{"compound": "tetragonal perovskite PbVO₃", "system": "AFM stacking of FM (100) layers", "method": "r2SCAN", "remark": "doubtful: it includes the strain energy of another functional's geometry", "energy relative to the ferromagnetically initialized configuration [meV per V atom]": -9.01}
{"compound": "SnSi₄CGe₄", "space_group": "No. 160", "method": "PET-MAD-S 1.6 (machine-learned potential)", "shear modulus (VRH average) [GPa]": 40.83, "Young's modulus (Voigt–Reuss–Hill average) [GPa]": 104.6, "C11 [GPa]": 127.4, "C12 [GPa]": 54.21, "C13 [GPa]": 44.48, "C33 [GPa]": 179.8}
{"compound": "ZrVN₂", "space_group": "No. 166", "method": "PBEsol", "E_form [eV/atom]": -1.52}
{"compound": "TiCu2Al", "space_group": "P4/mmm", "method": "PBE", "atomic volume [Å^3/atom]": 14.1, "observed": "TiCu2Al (Fm-3m): volume 13.66 Å³/atom (diffraction)"}
{"compound": "WTiO₄", "space_group": "No. 30", "system": "-2.4% strain along [100], no Poisson relaxation", "method": "PBEsol", "N(E) within ~0.4 eV of E_F [states/eV per atom]": 0.610, "strain energy E_s [meV per atom]": 7.698, "uniaxial stress (+ tensile, − compressive) [GPa]": -8.966}
{"compound": "SiC", "space_group": "No. 187", "method": "SCAN", "remark": "doubtful: it includes the strain energy of another functional's geometry", "E_form [eV/atom]": 1.10, "observed": "SiC (β, F-43m): formation enthalpy -65 kJ/mol (298.15 K)"}
{"compound": "Cu₆AlSi", "space_group": "No. 25", "method": "SevenNet-l3i5 (machine-learned potential)", "bulk elastic modulus [GPa]": 141}
{"compound": "NaLiS2", "space_group": "P63/mmc", "method": "PBEsol", "lattice parameter a [Å]": 4.136, "cell parameter along the c axis [Å]": 10.34, "mass density [g/cc]": 2.039, "mean nearest-neighbor separation [Å]": 2.427}
{"compound": "CaZrNi6Si4", "space_group": "P6/mmm", "method": "PBE", "mass density [g/cc]": 6.035, "mean nearest-neighbor separation [Å]": 2.432, "lattice parameter a [Å]": 5.100, "cell parameter along the c axis [Å]": 7.278, "mean Ni-site bond distance (CN = 8) [Å]": 2.445}
{"compound": "ordered W₀.₅Mo₀.₅S₀.₇₅Se₁.₂₅", "space_group": "No. 156", "system": "+0.8% isotropic strain within the (0001) plane", "method": "PBE+D3(BJ)", "lattice parameter a [Å]": 3.257, "cell parameter along the c axis [Å]": 24.91, "mass density [g/cc]": 7.623, "mean nearest-neighbor separation [Å]": 2.475, "minimum first-shell distance around W [Å]": 2.421, "maximum distance from W to its first-shell neighbors [Å]": 2.540}
{"compound": "Ba₂CrMnO₆", "space_group": "No. 164", "method": "PBE", "E_form [eV/atom]": -2.27}
{"compound": "NaAu2", "space_group": "Fd-3m", "system": "-0.5% biaxial strain in the (001) plane", "method": "PET-MAD-S 1.6 (machine-learned potential)", "atomic volume [Å^3/atom]": 20.2, "observed": "unstrained NaAu2 (Fd-3m): volume 20.16 Å³/atom (diffraction)"}
{"compound": "In2TeS", "space_group": "Ima2", "system": "+2% uniaxial strain along [100]", "method": "r2SCAN", "lattice parameter a [Å]": 6.988, "cell parameter along the b axis [Å]": 8.319, "cell parameter along the c axis [Å]": 8.292, "mass density [g/cc]": 5.364, "mean nearest-neighbor separation [Å]": 2.834, "minimum first-shell distance around S [Å]": 2.505}
{"compound": "ordered Ga₀.₅Al₁.₅O₃", "space_group": "No. 148", "system": "R-3 configuration, 12% heteroatomic pairs", "method": "PBE", "mass density [g/cc]": 4.508, "mean nearest-neighbor separation [Å]": 1.882, "lattice parameter a [Å]": 4.870, "cell parameter along the c axis [Å]": 26.55}
{"compound": "HfZrSnS₆", "space_group": "No. 156", "method": "HSE06@PBE", "calculated electronic band gap [eV]": 1.74}
{"compound": "ZnGeN₂", "space_group": "No. 166", "method": "PBE", "min. optical phonon freq. at Γ (imag. as negative) [cm^-1]": 116.8}
{"compound": "SnSi₂O₆", "space_group": "No. 5", "system": "keeping the GeSi₂O₆ lattice", "method": "PBEsol", "hole conductivity effective mass (directional harmonic mean) [mₑ]": 2.634}
{"compound": "rhombohedral LaAlO₃", "space_group": "No. 167", "system": "+3% biaxial strain in (11-20), no Poisson relaxation", "method": "PBEsol", "hole conductivity effective mass (directional harmonic mean) [mₑ]": 1.381, "strain energy E_s [meV per atom]": 25.63, "mean in-plane stress (negative in compression) [GPa]": 12.33}
{"compound": "zinc-blende FeN", "system": "+1.5% isotropic strain within the (001) plane", "method": "PET-OMat-S (machine-learned potential)", "remark": "without LO-TO splitting", "highest-frequency Γ mode without LO–TO splitting [cm^-1]": 605}
{"compound": "Ba₂SnTiO₆", "space_group": "No. 123", "system": "pressurized to 4 GPa", "method": "MS2", "atomic volume [Å^3/atom]": 13.1}
{"compound": "CaMg2Fe2O5", "space_group": "Cm", "method": "r2SCAN", "calculated band gap on the k-point mesh, which may exceed the true gap (0 if below 0.1 eV) [eV]": 1.03}
{"compound": "CaLaInO₄", "space_group": "No. 107", "method": "MACE-MPA-0 (machine-learned potential)", "E_form [eV/atom]": -2.62}
{"compound": "GdN", "space_group": "No. 225", "method": "PBEsol", "lattice parameter a [Å]": 4.925, "mass density [g/cc]": 9.525, "mean nearest-neighbor separation [Å]": 2.462, "minimum first-shell distance around Gd [Å]": 2.462, "maximum distance from Gd to its first-shell neighbors [Å]": 2.462, "observed": "a = 4.98 Å, density 9.1 g/cm³ (cubic, 298 K)"}
{"compound": "L12 AuCu₃", "method": "PBE", "N(E) within ~0.2 eV of E_F [states/eV per atom]": 0.271, "⟨v_F⟩ [10⁵ m/s]": 8.549}